Q: What does LDA give for TiSiC2 in P-4m2 (under 15 GPa pressure)?
A: The cell volume per atom is 10.7 Å^3/atom.

Q: What does r2SCAN give for BiCuSeO in P4/nmm (+1.5% (001) biaxial strain)?
A: The cell volume per atom is 17.5 Å^3/atom.

Q: What does SevenNet-0 (machine-learned potential) give for AgAlSe2 in P-4m2?
A: The cell volume per atom is 25.4 Å^3/atom.
Experiment gives AgAlSe2 (I-42d) a volume of 23.83 Å³/atom (diffraction).

Q: What does r2SCAN give for Li6PN in P-3m1 (2/2 superlattice)?
A: The cell volume per atom is 11.7 Å^3/atom.